## lanthanum oxide La2O3 (R-3)
DFT (PBEsol) results
volume: 18.4 Å³ per atom
expt.: La2O3 (Ia-3): volume 18.62 Å³/atom (diffraction)